Computed values

Compound  Space group  Functional  Result  lab value
calcium magnesium nitride (Ca2MgN)  No. 166  r2SCAN meta-GGA  width of hyperbolic range 1.66 eV; mean interband ε2 from 800 to 2500 nm 1.3  -
Y8Ge3AsTe4  R-3m  r2SCAN+rVV10  mean Bader basin volume (Y) 16.5 Å³; mean Bader basin volume (Ge) 35.5 Å³; mean Bader basin volume (As) 34.7 Å³; mean Bader basin volume (Te) 40.6 Å³  -
scheelite-type VLuO4  No. 88  r2SCAN meta-GGA  shear modulus 67.1 GPa; Young's modulus 177 GPa; Poisson ratio 0.32; density 7.09 g/cm³; hydrostatic bulk modulus 164 GPa; universal anisotropy index 0.43  VLuO4 (I41/amd): bulk modulus = 147 GPa (powder, high-pressure X-ray diffraction in methanol-ethanol); VLuO4 (zircon-type, I41/amd): density = 6.266 g/cm³ (single crystal, 296 K, X-ray density, single-crystal X-ray diffraction)
C17H17N3O3  No. 2  r2SCAN+rVV10  electrons per atom (filled shells, N 2p) 3.7; band centre from the valence band top (filled shells, N 2p) -4.27 eV  -
cesium rhodium bromide (Cs2RhBr6)  No. 225  r2SCAN+rVV10  electrons per atom (filled shells, Cs 5p) 6.0; band centre from the Fermi level (filled shells, Cs 5p) -6.50 eV; electrons per atom (filled shells, Rh 4d) 7.6; band centre from the Fermi level (filled shells, Rh 4d) -2.66 eV; electrons per atom (filled shells, Br 4p) 5.4; band centre from the Fermi level (filled shells, Br 4p) -1.56 eV  -
TiTaRh6  P4/mmm  r2SCAN meta-GGA  resistivity times mean free path along worst axis 8.91 ×10⁻¹⁶ Ω m²  -
YNiAuIn intermetallic  No. 216  r2SCAN meta-GGA  electrons per atom (filled shells, Y 4d) 2.3; band centre from the Fermi level (filled shells, Y 4d) -2.78 eV; electrons per atom (filled shells, Ni 3d) 9.0; band centre from the Fermi level (filled shells, Ni 3d) -1.30 eV; electrons per atom (filled shells, Au 5d) 9.5; band centre from the Fermi level (filled shells, Au 5d) -5.24 eV  -
W6Mo intermetallic  No. 148  r2SCAN meta-GGA  plasma frequency 7.01 eV; rms Fermi velocity 8.63 ×10⁵ m/s; resistivity times mean free path 9.10 ×10⁻¹⁶ Ω m²; lowest plasma frequency 6.89 eV; highest plasma frequency 7.23 eV; resistivity times mean free path along best axis 8.64 ×10⁻¹⁶ Ω m²  -
cobalt rhodium germanide (CoRh4Ge2)  No. 166  r2SCAN meta-GGA  states at the Fermi level per eV per atom of its element (Co 3d) 0.51; states at the Fermi level per eV per atom of its element (Rh 4d) 0.33; states at the Fermi level per eV per atom of its element (Ge 4s) 0.037; states at the Fermi level per eV per atom of its element (Ge 4p) 0.16  -
Rh4Ir4Pt intermetallic  No. 139  r2SCAN meta-GGA  bulk modulus 324 GPa  -
calcium nickel oxide (CaNi2O4)  No. 13  r2SCAN+U  elastic constant (C11) 225 GPa; elastic constant (C12) 116 GPa; elastic constant (C13) 67.4 GPa; elastic constant (C22) 273 GPa; elastic constant (C23) 66.6 GPa; elastic constant (C33) 257 GPa  -
cobalt palladium fluoride (CoPdF6)  No. 148  r2SCAN+U shifted to the HSE06 gap  refractive index at long wavelengths 2.13; electronic permittivity 4.54; refractive index at 589 nm 2.66; birefringence at long wavelengths 0.097; birefringence at 589 nm 0.286; onset of direct absorption at 1 per μm 2.30 eV  -